Calculated properties

When SnPbO<sub>2</sub> in P4mm, tetragonal is calculated with PBE+D3(BJ), the average volume per atom is 18.7 Å³/atom. When Pb<sub>2</sub>ZrHfO<sub>6</sub> in Pmm2, orthorhombic ([001] axis strained by +1.6%, remaining dimensions unchanged) is calculated with PBE (remark: doubtful), the hole eff. mass (directional harmonic avg.) is 0.622 m₀. We ran PBE on SrCaCu<sub>2</sub>Sb<sub>2</sub> in P-3m1, trigonal and found that its unit-cell parameter a is 4.512 Å, its lattice parameter c is 8.558 Å, its crystallographic density D<sub>x</sub> is 5.484 g/cm³, its average nearest-neighbor distance is 2.854 Å, its shortest Ca–X distance (X in the first shell) is 3.267 Å and its maximum first-shell bond length around calcium is 3.311 Å. When BiAlPAs in P3m1, trigonal is calculated with PET-OMAD-S (machine-learned potential), the elastic constant C<sub>11</sub> is 68.63 GPa, the elastic constant C<sub>12</sub> is 28.57 GPa, the elastic constant C<sub>13</sub> is 33.68 GPa, the elastic constant C<sub>33</sub> is 67.73 GPa and the elastic constant C<sub>44</sub> is -19.96 GPa. We ran r²SCAN on Ta<sub>4</sub>ZrN<sub>5</sub> in P-6m2, hexagonal and found that its crystallographic density D<sub>x</sub> is 13.27 g/cm³, its average nearest-neighbor distance is 2.226 Å, its unit-cell parameter a is 2.970 Å, its lattice parameter c is 14.50 Å and its average nearest-neighbor distance at the 6-coordinate Zr site is 2.316 Å. We ran MACE-MPA-0+D3(BJ) (machine-learned potential) on Lu<sub>2</sub>InGaSe<sub>6</sub> in P-6m2, hexagonal and found that its frequency of the lowest Γ-point optical mode (negative values denote imaginary frequencies) is -91.84 cm^-1. We ran PBEsol+U on lead manganite in P6<sub>3</sub>/mmc, hexagonal and found that its average volume per atom is 12.5 Å³/atom. We ran SCAN on ZnHgSSe in Pmm2 (-3% biaxial strain in the (001) plane) and found that its average volume per atom is 23.4 Å³/atom. When rhombohedral BaTiO3 in R3m (-1.5% biaxial strain in the (0001) plane) is calculated with PBEsol, the unit-cell parameter a is 5.573 Å, the lattice parameter c is 6.993 Å, the crystallographic density D<sub>x</sub> is 6.177 g/cm³, the average nearest-neighbor distance is 2.066 Å, the shortest Ba–X distance (X in the first shell) is 2.773 Å and the maximum first-shell bond length around barium is 2.892 Å. Experiment gives unstrained BaTiO3 (R3m) a = 5.657, c = 6.957 Å (diffraction). Experiment gives unstrained BaTiO3 (phase not stated) a density of 6.02 g/cm³ (with 0.45 wt% Fe2O3). When Ta3Ti2C5 in C2/m is calculated with r²SCAN, the shortest Ta–X distance (X in the first shell) is 2.191 Å and the maximum first-shell bond length around tantalum is 2.240 Å. We ran PET-MAD-S 1.6 (machine-learned potential) on BaSrMg<sub>4</sub>As<sub>4</sub> in P-3m1, trigonal and found that its incompressibility is 47 GPa. When MoNiSi in F-43m, cubic is calculated with MACE-MPA-0 (machine-learned potential), the frequency of the lowest Γ-point optical mode (negative values denote imaginary frequencies) is 173.4 cm^-1.